Computed values

Compound & Symmetry & System & Method & Remark & Highest Γ-point phonon frequency [cm-1] & experiment \\
\hline
tetragonal CuGeAs₂ & I4̄2d, no. 122 & - & PET-OMAD-S (machine-learned potential) & without LO-TO splitting & 252 & - \\
monoclinic K₂SCl₆ & C2/m, no. 12 & - & PBEsol & without LO-TO splitting & 359 & - \\
trigonal RuCoPbO₆ & P312, no. 149 & under 8 GPa & r²SCAN & without LO-TO splitting & 693 & - \\
B3 beryllium telluride & - & shear strain of +1.12% between the [110] and [001] directions & PBEsol & without LO-TO splitting & 475 & BeTe (F-43m): highest zone-centre phonon 461 cm⁻¹ (film, Raman scattering) \\
cubic niobium trialuminide (NbAl₃) & Pm3̄m, no. 221 & - & vdW-DF3-opt2 & without LO-TO splitting & 339 & - \\
ZrCrN & P4/nmm & - & r²SCAN & without LO-TO splitting & 541 & - \\
tetragonal HfRu₂B₂ & I4/mmm, no. 139 & - & r²SCAN & without LO-TO splitting & 501 & - \\
La4Pb3GeO4 & I4mm & - & r²SCAN & without LO-TO splitting & 506 & - \\
Nb3CrC4 & Pm-3m & - & HISS & without LO-TO splitting & 646 & - \\
rhombohedral ordered CaMg₁.₅Zn₀.₅ & R3̄m, no. 166 & - & PET-OMAD-S (machine-learned potential) & without LO-TO splitting & 292 & - \\
orthorhombic ordered Mg₀.₅Hg₀.₅Te & Pmn2₁, no. 31 & - & HSE06 & without LO-TO splitting & 264 & - \\
cubic Fr₂PdH₆ & Fm3̄m, no. 225 & under 1 GPa & PBEsol & without LO-TO splitting & 1955 & - \\